Calculated properties

[HSE] Na5LiCl3Br3 in P1: mean bond length at the Na site for 4-fold coordination = 2.767 Å
[r²SCAN] tetragonal silver aluminum sulfide in P-4m2, No. 115, at 1 gigapascals: lattice parameter along the a axis = 3.711 Å, unit-cell parameter c = 6.070 Å, ρ_calc = 3.952 g/cm3, average nearest-neighbor distance ⟨d_NN⟩ = 2.334 Å, shortest bond length from S to its first coordination sphere = 2.265 Å, longest S–neighbour distance in the first coordination sphere = 2.541 Å; vs observed: AgAlS2 (chalcopyrite, I-42d) at ambient pressure: density = 3.94 g/cm³
[MGGAC] monoclinic gallium(III) sulfide in Cc, No. 9, under uniaxial strain of -1.5% in the [010] direction: calculated bandgap = 3.0 eV; vs observed: unstrained Ga2S3 (α, monoclinic, Cc): optical gap = 3.44 eV
[MACE-MPA-0 (machine-learned potential)] MgHg2S3 in Cc, +2.4% uniaxial strain along [010]: energy relative to the unstrained structure = 2.159 meV per atom, axial stress under uniaxial loading (tensile positive) = 1.124 GPa
[HISS] rhombohedral ordered In0.25Al0.75Sb in R3m, No. 160, using the GaAl3Sb4 cell parameters: calculated E_g^dir = 1.863 eV
[GGA-PBEsol] trigonal CaMg2S3 in P-3m1, No. 164: E_form = -1.7 eV/atom
[GGA-PBEsol] B20 NiSi in P213, -1% biaxial strain in the (001) plane (remark: without LO-TO splitting): highest optical phonon frequency at Γ = 390 cm⁻¹; vs observed: NiSi (Pnma): highest zone-centre phonon = 398 cm⁻¹ (film, Raman scattering at room temperature)
[r²SCAN] CaYNO in P4/mmm: E_form = -2.6 eV/atom
[WC] Mg2Cd3Se2S3 in Cm (remark: doubtful: it includes the strain energy of another functional's geometry): energy relative to the composition-weighted average of Mg2Cd3Se5 and Mg2Cd3S5 in their Cm forms = 3.257 meV per atom
[PET-MAD-S 1.6 (machine-learned potential)] monoclinic CdPbSe4Sn2 in P2/m, No. 10, under uniaxial strain of -0.75% in the [100] direction (remark: without LO-TO splitting): highest optical phonon frequency at Γ = 149 cm⁻¹
[r²SCAN] hexagonal NiPtV in P-6m2, No. 187 (remark: without LO-TO splitting): highest optical phonon frequency at Γ = 282 cm⁻¹
[GGA-PBEsol] monoclinic Bi3Ga2In3P2 in C2, No. 5: B_0 = 49 GPa
[GGA-PBEsol] ZrCo2P2 in P-3m1: density of states N(E) averaged over approximately E_F ± 0.2 eV = 0.831 states/eV per atom, G_H = 87.61 GPa, VRH-averaged elastic modulus E = 228.2 GPa, elastic stiffness constant C11 = 298.1 GPa, elastic stiffness constant C12 = 138.6 GPa, elastic stiffness constant C13 = 139.7 GPa
[HSE] monoclinic AgAsBaSe3 in P2_1/m, No. 11 (remark: doubtful: it includes the strain energy of another functional's geometry): E_form = -0.8 eV/atom
[SG4] trigonal Ba2MgO3 in P-3m1, No. 164: cell volume per atom = 17 Å³ per atom
[GGA-PBEsol] orthorhombic ordered Sr0.75Ca0.25O in Cmmm, No. 65: G_H = 62.57 GPa, VRH-averaged elastic modulus E = 154.8 GPa, ν_VRH = 0.237, longitudinal wave speed c_L in a polycrystal = 6.173 km s⁻¹, transverse acoustic velocity v_T in polycrystalline form = 3.625 km s⁻¹
[PBEsol+SOC] ZrZn2Sb in I-4m2: density of states N(E) averaged over approximately E_F ± 0.2 eV = 0.379 states/eV per atom, avg. Fermi velocity v_F = 5.064 10⁵ m/s
[GGA-PBEsol] trigonal diiron silicide in P-3m1, No. 164, biaxially strained by -0.5% in the (0001) plane: minimum optical phonon frequency ω_min at the Γ point (imaginary modes negative) = 228.8 cm⁻¹
[MACE-MPA-0 (machine-learned potential)] orthorhombic zinc gallate in Cmcm, No. 63: cell volume per atom = 10 Å³ per atom
[HSEsol] base-centered orthorhombic (BCO) NiTi, biaxially strained by -1.5% in the (001) plane: density of states N(E) averaged over approximately E_F ± 0.2 eV = 0.232 states/eV per atom, avg. Fermi velocity v_F = 4.020 10⁵ m/s, energy relative to the unstrained structure = 4.185 meV per atom, average in-plane normal stress (+ tensile, − compressive) = -3.818 GPa
[PET-OMAD-S (machine-learned potential)] monoclinic Br2Cl4Cs2Hf in C2/m, No. 12 (remark: without LO-TO splitting): highest optical phonon frequency at Γ = 302 cm⁻¹
[PBEsol+D3(BJ)] alpha-boron suboxide, at 4 gigapascals: cell volume per atom = 7 Å³ per atom; vs observed: B6O (R-3m) at ambient pressure: volume = 7.37 Å³/atom (diffraction)
[LDA] cubic AlCuGa in F-43m, No. 216: density of states N(E) averaged over approximately E_F ± 0.2 eV = 0.286 states/eV per atom, avg. Fermi velocity v_F = 11.61 10⁵ m/s
[vdW-DF-cx] orthorhombic MnNbTa in Imma, No. 74: magnetic moment per atom = 0.2 μB/atom